Computed values

compound & space group & system & functional & remark & atomic volume [Å^3/atom] & measured \\
\hline
CaAuAs & P$\bar{6}$2m, no. 189 & - & DFT-r2SCAN & - & 21.1 & - \\
Ag4Au5Zn & P2/m & - & DFT-HSE06 & - & 17.3 & - \\
CsIn$_3$ & I$\bar{4}$m2, no. 119 & uniaxial strain ε = -1% along [001] & DFT-HSE06 & - & 36.0 & unstrained CsIn3 (I-4m2): volume 34.77 Å³/atom (diffraction) \\
Sn$_2$GeSi & R$\bar{3}$m, no. 166 & ε$_{biax}$ = -1.2% in the (11$\bar{2}$0) plane & DFT-r2SCAN & - & 27.6 & - \\
ZrTi$_3$Pd$_4$In$_2$Sb$_2$ & C2, no. 5 & - & DFT-r2SCAN & - & 20.1 & - \\
Sc3UCo6Ge2 & P3m1 & +3% biaxial strain in the (0001) plane & PET-OMat-S (machine-learned potential) & - & 14.9 & - \\
C$_5$H$_4$N$_2$O$_2$ & P2$_1$/m, no. 11 & at 1 GPa & rVV10 & - & 9.1 & C5H4N2O2 (P21/m) at ambient pressure: volume 10.17 Å³/atom (293 K, diffraction) \\
C$_{10}$H$_4$F$_3$NO$_2$S & P2$_1$/c, no. 14 & at 8 GPa & PET-OMat-S+D3(BJ) (machine-learned potential) & - & 8.6 & C10H4F3NO2S (P21/c) at ambient pressure: volume 11.35 Å³/atom (120 K, diffraction) \\
CsAlS$_2$ & Immm, no. 71 & at 8 GPa & DFT (LDA) & - & 22.4 & - \\
B19 TiPd & Pmma & -2.4% uniaxial strain along [100] & DFT-r2SCAN & - & 15.3 & unstrained TiPd (Pm-3m): volume 16.08 Å³/atom (diffraction) \\
NpAlGa & P6/mmm, no. 191 & ordering with P6/mmm symmetry, 20% of pairs unlike & PET-OMat-S (machine-learned potential) & - & 19.0 & - \\
Sc$_4$GeSe$_3$ & P2/c, no. 13 & - & DFT-r2SCAN & - & 20.7 & - \\
Hf$_3$Mn$_2$Ag & P4/mmm, no. 123 & at 10 GPa & DFT-r2SCAN & - & 15.9 & - \\
lead telluride (PbTe) & P6$_3$/mmc, no. 194 & uniaxial strain ε = +1% along [0001] & DFT-PBEsol & - & 34.0 & unstrained PbTe (Fm-3m): volume 33.73 Å³/atom (diffraction) \\
TaPt7 & Fm-3m & - & GFN1-xTB (tight binding) & - & 16.7 & - \\
Na$_4$GaCl$_5$ & C2/m, no. 12 & - & PET-OMat-S (machine-learned potential) & - & 24.3 & - \\
carbon dioxide (CO$_2$) & P4$_2$/mnm, no. 136 & initialized in the P41212 phase & r2SCAN+D3(BJ) & doubtful: two programs disagree under rVV10 & 14.0 & CO2 (Pa-3): volume 14.82 Å³/atom (150 K, diffraction) \\
TaV$_2$N$_3$ & R32, no. 155 & - & TM & - & 9.4 & - \\
In$_2$TeS$_4$ & C2/m, no. 12 & - & PET-OMat-S+D3(BJ) (machine-learned potential) & - & 25.4 & - \\
ScPt$_2$Ag & P4/mmm, no. 123 & - & DFT-r2SCAN & - & 16.4 & - \\
ScIn$_3$AlN$_5$ & Imm2, no. 44 & ε$_{biax}$ = +1% in the (001) plane & r2SCAN+SOC & - & 14.3 & - \\
Na2UF8 & I4/mmm, No. 139 & +2.4% equibiaxial strain in (001) & r2SCAN+D3(BJ)+SOC & - & 14.6 & - \\
orthorhombic-I ZrO2 & Pbca & +0.8% biaxial strain in the (001) plane & rigid-ion Morse (force field) & - & 11.5 & unstrained ZrO2 (P21/c): volume 11.70 Å³/atom (diffraction) \\
ditungsten carbide (W$_2$C) & Pnma, no. 62 & - & DFT-PBEsol & - & 12.3 & - \\